First-principles data

LAK gives orthorhombic AlCu2Ni (Cmmm) a computed energy band gap of 0.0 eV.
When LiBO2 (P21/c) is measured, the optical gap is 7.56 eV (vacuum-UV transmission cutoff). HSE06@PBE predicts that LiBO2 (I-42d) has a computed energy band gap of 9.2 eV.
rVV10 predicts that trigonal SbTe (P-3m1) has a computed energy band gap of 0.0 eV.
HSE06@PBE predicts that monoclinic Mg2S3SeZn2 (Pm) has a computed energy band gap of 2.9 eV.